DFT results

With GGA-PBEsol, we obtain for rhombohedral Al4C3 a V/N of 11.5 Å3/atom. Experimentally, Al4C3 (R-3m) has a volume of 11.42 Å³/atom (diffraction).

With PET-MAD-S 1.6 (machine-learned potential), we obtain for cubic InP in F-43m, no. 216 (-1% biaxial strain in the (001) plane) a V/N of 25.5 Å3/atom. Experimentally, unstrained InP (F-43m) has a volume of 25.41 Å³/atom (diffraction).

With r²SCAN, we obtain for Ta in Im-3m a V/N of 18.2 Å3/atom. Experimentally, it has a volume of 18.06 Å³/atom (diffraction).

Calculations on rock-salt ZrN in Fm-3m, no. 225 (-1% biaxial strain in the (001) plane) with r²SCAN yield a V/N of 11.9 Å3/atom. Measurements on unstrained ZrN (Fm-3m) find a volume of 11.99 Å³/atom (diffraction).

Calculations on tetragonal ordered MgSe0.5S0.5 in P4/mmm, no. 123 with GGA-PBEsol yield a V/N of 18.8 Å3/atom.

With GFN1-xTB (tight binding), we obtain for graphite (C) in P63/mmc a V/N of 8.5 Å3/atom. As measured, it has a volume of 8.82 Å³/atom (diffraction).

Calculations on B3 ZnO (+2% biaxial strain in the (111) plane) with PET-OMat-S (machine-learned potential) yield a V/N of 12.7 Å3/atom. In the lab, unstrained ZnO (P63mc) shows a volume of 11.90 Å³/atom (293 K, diffraction).

Calculations on beta-Li3Sb (+0.8% biaxial strain in the (001) plane) with GGA-PBEsol yield a V/N of 17.2 Å3/atom. In experiments on unstrained Li3Sb (Fm-3m), the volume is 17.64 Å³/atom (diffraction).